First-principles data

Compound  Symmetry  System  Functional  Remark  Calculated band gap [eV]  measured
H4MgZnO4  C2/m  +1.5% uniaxial strain along [010], other dimensions held  HSE06@PBE  -  4.94  -
trigonal Se  P3221  -  HSE06  -  1.11  band gap = 1.84 eV (gray, helical chains)
hexagonal InGaO3  P63/mmc  +1% biaxial strain in the (0001) plane  rev-vdW-DF2  -  1.40  unstrained InGaO3 (β-Ga2O3 type, C2/m): band gap = 3.3 eV (approximate)
SnBaO3  Imma  -0.8% uniaxial strain along [001]  PBE+D3  -  0.83  unstrained SnBaO3 (perovskite, Pm-3m): band gap = 3.0 eV (approximate)
AuTeI  P21/c  -  rev-vdW-DF2  -  0.77  optical gap = 0.9 eV (approximate value, spectral reflectance)
WHfCSi  R3m  -2% biaxial strain in the (0001) plane  rSCAN  -  0.00  -
PdSeS  Pca21  +1.6% biaxial strain in the (001) plane, other dimensions held  HSEsol  -  0.55  unstrained PdSeS (alloy, Pbca): band gap = 0.65 eV
ScLuO2I2  P4mm  -  PBE+D3(BJ)  -  2.08  -
CuNaSe  P4/nmm  -1% uniaxial strain along [110]  HSE06  -  1.26  -
Sr2ZrPbO6  Fm-3m  -  HSE06@PBE  -  4.47  -
Pb2NaRbBr6  P4/mmm  on the lattice of RbNaPb2Cl6  HSEsol  -  0.88  -
SbI3  -  2D slab  PBE  -  2.22  -
YCrO3  Pnma  +2.4% shear strain between [100] and [001]  PBE  not the ground state  1.33  -
ScFeO3  R-3  -  PBE  doubtful  1.22  -
hexagonal diamond Si  P63/mmc  -  PBE0  -  1.65  band gap = 1.2 eV (4-layer polytype, optical transmission)
Sc2YN3  P4/mmm  +1.5% biaxial strain in the (100) plane, other dimensions held  HSE06  -  0.89  -